According to GGA-PBEsol, tetragonal Sc$_{2}$Hf$_{2}$O$_{5}$Se$_{2}$ in No. 139 (at 4 GPa) has a hole effective mass m$_{h}$* harmonically averaged over directions of 0.457 m_0. At the GGA-PBEsol level, hexagonal Zr$_{3}$P$_{2}$S$_{3}$ in No. 189 (-0.5% uniaxial strain along [0001]) shows an atomic volume of 19.1 Å3/atom. At the r²SCAN+rVV10 level, monoclinic Zr$_{3}$Ti$_{3}$C$_{2}$N$_{4}$ in No. 8 (+2% uniaxial strain along [010]) shows a theoretical VBM–CBM gap of 0.00 eV. At the PET-OMat-S (machine-learned potential) level, CoZnO2 in P3m1 (+0.75% biaxial strain in the (0001) plane) (remark: not the ground state) shows an atomic volume of 12.5 Å3/atom. At the GGA-PBE level, tetragonal Zr$_{2}$NbN$_{3}$ in No. 139 (+1% uniaxial strain along [001]) shows an average transverse strain of -0.156 %. According to r²SCAN+rVV10, wurtzite CdTe in P63mc (remark: doubtful: it includes the strain energy of another functional's geometry) has an energy relative to the rock-salt phase of -123.8 meV/atom. At the SevenNet-l3i5 (machine-learned potential) level, hexagonal Mg$_{2}$Ti$_{3}$O$_{8}$ in No. 186 shows an atomic volume of 11.2 Å3/atom. According to GGA-PBE, B2 ruthenium aluminide in No. 221 (-3% biaxial strain in the (001) plane) has an atomic volume of 13.2 Å3/atom. Experimentally, unstrained RuAl (Pm-3m) has a volume of 13.39 Å³/atom (diffraction). At the GGA-PBEsol level, tetragonal Ca$_{2}$RuTaO$_{6}$ in No. 123 shows a DOS near E$_{F}$ (about ±0.2 eV) of 0.284 states/eV per atom, a degree of spin polarisation around E$_{F}$ of -30.16 % and a highest spin moment of any atom of 0.718 μ_B. At the PBEsol+D3(BJ) level, hexagonal ordered CdS$_{0.5}$Se$_{0.5}$ in No. 187 (+2.4% biaxial strain in the (0001) plane) shows a total energy per atom referenced to zero strain of 9.043 meV/atom and a mean in-plane stress (negative in compression) of 2.726 GPa. At the MACE-MPA-0 (machine-learned potential) level, tetragonal TiVO$_{4}$ in No. 109 shows an atomic volume of 10.5 Å3/atom. At the GGA-PBE level, ZrSeS in P213 shows a theoretical VBM–CBM gap of 0.00 eV. In experiments on ZrSeS (P-3m1), the band gap is 1.46 eV (single crystal, n-type, approximate). At the HSEsol level, rutile titanium dioxide shows a theoretical VBM–CBM gap of 3.28 eV. In experiments on TiO2 (P42/mnm), the band gap is 3.0 eV (rutile). At the rSCAN level, HfFeNO in R3m shows a DOS near E$_{F}$ (about ±0.2 eV) of 0.448 states/eV per atom, a mean carrier speed at the Fermi energy of 1.704 10⁵ m/s, a degree of spin polarisation around E$_{F}$ of -100 % and a highest spin moment of any atom of 3.034 μ_B. According to HSE06@PBE, rutile germanium dioxide in No. 136 (started as Pnnm) has a theoretical VBM–CBM gap of 3.17 eV. Experiment gives it a band gap of 4.68 eV (rutile, 10 K, optical absorption). According to HSE06@PBE, hexagonal NaNbS$_{2}$ in No. 194 (-0.75% biaxial strain in the (0001) plane) has a theoretical VBM–CBM gap of 1.03 eV. According to DFT-LDA, monoclinic Al$_{2}$B$_{4}$N$_{3}$P$_{3}$ in No. 8 has a DOS near E$_{F}$ (about ±0.4 eV) of 0.089 states/eV per atom. According to r2SCAN meta-GGA, monoclinic K$_{3}$CoO$_{3}$ in No. 12 has a highest spin moment of any atom of 2.860 μ_B. According to GGA-PBE, tetragonal lutetium nickel borocarbide in No. 139 (+1% biaxial strain in the (110) plane) has a theoretical VBM–CBM gap of 0.00 eV. Experimentally, unstrained LuNi2B2C (I4/mmm) has a band gap of 0 eV (a metal, no gap). According to PBE+D3(BJ), SnSSe in P3m1 (+1.2% uniaxial strain along [1-100]) has a cell parameter a of 3.785 Å, a unit cell dimension c of 17.63 Å, a ρ of 5.270 g/cm3, an average nearest-neighbor distance of 2.651 Å, a minimum first-shell distance around S of 2.603 Å and a d$_{max}$ from S to its first coordination shell of 2.629 Å. At the PET-OMAD-S (machine-learned potential) level, CdSbAlS4 in I-4 shows an atomic volume of 24.6 Å3/atom. According to GGA-PBEsol, orthorhombic SrSi$_{6}$N$_{8}$ in No. 44 (-1.5% uniaxial strain along [001]) has an electron effective mass of 1.79 m_0. At the GGA-PBEsol level, monoclinic cobalt monogermanide in No. 12 (+4.5% biaxial strain in the (001) plane) shows a DOS near E$_{F}$ (about ±0.2 eV) of 0.782 states/eV per atom. At the MACE-MPA-0 (machine-learned potential) level, moissanite-6H (silicon carbide) shows an energy difference ΔE with respect to the R3m phase of 0.32 meV/atom. According to DFT-LDA, monoclinic MoPtS$_{3}$Se in No. 6 has a net magnetization of 0.00 μB/atom. At the rev-vdW-DF2 level, 1T-platinum diselenide shows an atomic volume of 20.6 Å3/atom. Experimentally, it has a volume of 20.18 Å³/atom (diffraction). At the GGA-PBEsol level, rhombohedral Li$_{2}$Sr$_{6}$SbAsO$_{12}$ in No. 148 (+0.8% biaxial strain in the (11-20) plane) shows an electron effective mass of 0.43 m_0. According to MACE-MPA-0 (machine-learned potential), rhombohedral K$_{3}$Au$_{3}$Sb$_{2}$ in No. 166 has a ΔE$_{f}$ of -0.47 eV atom⁻¹. At the GGA-PBE level, orthorhombic tantalum pentoxide in No. 55 (-1.2% biaxial strain in the (010) plane) shows an electron effective mass of 0.73 m_0. According to r2SCAN meta-GGA, orthorhombic ThCoGa$_{4}$ in No. 63 (-4.5% uniaxial strain along [001]) has an atomic volume of 17.4 Å3/atom. According to GGA-PBE, HfNbSi2O8 in P2 has a cell parameter a of 5.266 Å, a b-axis length of 5.361 Å, a unit cell dimension c of 5.312 Å, a ρ of 5.688 g/cm3, an average nearest-neighbor distance of 1.837 Å and a ∠(a, c) of the conventional cell of 117.5 degrees. At the rVV10 level, hexagonal ordered W$_{0.25}$Mo$_{0.75}$Te$_{2}$ in No. 187 (+2% uniaxial strain along [1-100]) shows a cell parameter a of 3.648 Å, a unit cell dimension c of 28.34 Å, a ρ of 7.681 g/cm3, an average nearest-neighbor distance of 2.766 Å, a minimum first-shell distance around Te of 2.765 Å and a d$_{max}$ from Te to its first coordination shell of 2.784 Å.